Computed values

According to r2SCAN, Ti<sub>5</sub>ON<sub>4</sub> [Immm] has a theoretical band gap of 0.00 eV.

According to HSE06, PtGa<sub>24</sub>B<sub>7</sub>N<sub>32</sub> [P1] has a theoretical band gap of 1.68 eV.

At the HSE06 level, bismuth tungsten oxide [Aea2] shows a theoretical band gap of 3.26 eV.

According to HSE06, barium copper tin sulfide [Ama2] has a theoretical band gap of 2.02 eV. In the lab, BaCu2SnS4 (trigonal, P31) shows a band gap of 1.88 eV.

At the HSE06 level, ZnGaAsS [R3m] shows a theoretical band gap of 1.92 eV.

At the r²SCAN+rVV10 level, B1 gadolinium(III) nitride shows a theoretical band gap of 0.00 eV. When GdN (Fm-3m) is measured, the band gap is 0.95 eV (film, 95 nm, optical absorption).

According to HSE06, HfSn<sub>11</sub>O<sub>24</sub> [Pmmm] has a theoretical band gap of 3.10 eV.

According to HSEsol, BaRh2Si9 [C2/c] has a theoretical band gap of 0.34 eV.

According to r²SCANh, BiNb3O9 [P21] (no spin) has a theoretical band gap of 3.77 eV.

According to GW (G0W0@r²SCAN), ordered Mg<sub>0.25</sub>Zn<sub>0.75</sub>O [Cm] (start: r²SCAN) has a theoretical band gap of 3.69 eV. In the lab, Mg0.25Zn0.75O (alloy, wurtzite, P63mc) shows a band gap of 3.8 eV (film, 300 K, optical absorption).

At the HSE06 level, TiMoN<sub>2</sub> [Pnma] shows a theoretical band gap of 0.00 eV.

According to HSE06, Ac<sub>4</sub>Pt<sub>3</sub>Te [P6<sub>3</sub>/mmc] has a theoretical band gap of 0.00 eV.

According to HSE06, RbBi<sub>4</sub>Se<sub>7</sub> [C2/m] has a theoretical band gap of 1.43 eV.

According to r2SCAN, Ba<sub>7</sub>Ir<sub>6</sub>O<sub>19</sub> [C2/m] has a theoretical band gap of 0.13 eV.

According to HSE06, LuGaO<sub>3</sub> [P6<sub>3</sub>cm] has a theoretical band gap of 4.60 eV.

At the an optimally tuned hybrid with spin-orbit coupling level, AlAsSe<sub>3</sub> [Cmc2<sub>1</sub>] shows a theoretical band gap of 1.70 eV.

At the r2SCAN level, Y<sub>2</sub>CoNi<sub>5</sub> [R3m] shows a theoretical band gap of 0.00 eV.

According to HSE06, Sr6Y2Al4O15 [C2] has a theoretical band gap of 5.72 eV.

At the DD-RSH-CAM with spin-orbit coupling level, Li<sub>2</sub>Tl<sub>2</sub>SnTe<sub>4</sub> [Fmm2] shows a theoretical band gap of 1.01 eV.

According to HSE06, La<sub>2</sub>ZnO<sub>4</sub> [Pnma] has a theoretical band gap of 4.39 eV.

At the r2SCAN level, GdPd<sub>2</sub>O<sub>4</sub> [I4<sub>1</sub>/a] shows a theoretical band gap of 0.00 eV.

According to HSE06, GaSe [Pnnm] has a theoretical band gap of 1.94 eV. As measured, GaSe (phase not stated) has a band gap of 2.09 eV (298 K).

At the HSE06 level, WBe<sub>4</sub>Cd<sub>3</sub>Sn<sub>8</sub>P<sub>16</sub> [I-4] (remark: without spin-orbit coupling) shows a theoretical band gap of 0.00 eV.

According to HSE06, CuPt-ordered InGaP2 [R3m] has a theoretical band gap of 1.48 eV. In experiments on it, the band gap is 1.85 eV (CuPt-ordered, 298 K, ordered alloy, smallest gap observed).

According to DD-RSH-CAM with spin-orbit coupling, Ba<sub>2</sub>SiSe<sub>2</sub>S<sub>2</sub> [P2<sub>1</sub>/m] has a theoretical band gap of 4.35 eV.

According to HSE06+D3, Cu<sub>2</sub>CdGeTe<sub>2</sub>Se<sub>2</sub> [C2] has a theoretical band gap of 0.95 eV.

According to r2SCAN, rock-salt scandium monoantimonide [Fm-3m] has a theoretical band gap of 0.00 eV.

At the HSE06 level, CaNi<sub>2</sub>F<sub>6</sub> [P-31m] shows a theoretical band gap of 6.38 eV.

According to G0W0 with spin-orbit coupling, NaLaPdO<sub>3</sub> [P-1] has a theoretical band gap of 3.39 eV.

At the r2SCAN level, Sc<sub>3</sub>Ni<sub>4</sub>Al [R-3m] shows a theoretical band gap of 0.00 eV.

At the r2SCAN level, Y<sub>3</sub>Zr<sub>4</sub>N<sub>8</sub> [C2/m] shows a theoretical band gap of 0.00 eV.

At the HSE06 level, BiCuOSe [P4/nmm] shows a theoretical band gap of 1.14 eV. In experiments on it, the band gap is 0.8 eV (tetragonal ZrCuSiAs type, powder, 300 K, UV-Vis diffuse reflectance).